Crystal	Symmetry	Case	Theory	Volume per atom [Å^3/atom]	measured
NiCuSn4	P4/mmm	-	PBEsol	20.7	-
Na2NiCuAs2	No. 187	-	r2SCAN+rVV10	19.5	-
Ru2NiAl	Fm-3m	-	PBEsol	12.6	-
NiAs-type MgTe	-	-	MS2	25.9	MgTe (P63mc): volume 33.00 Å³/atom (diffraction)
Ca4CdSnPb	R-3m	2 + 2 superlattice	WC	30.8	-
Cr4CoRh	No. 51	(2+2) SL	PBEsol	11.5	-
HfZrTi2Ge2	No. 99	(1+1) SL	PBEsol	17.4	-
ScGaInAlN4	No. 6	(1+1) SL	LAK	13.2	-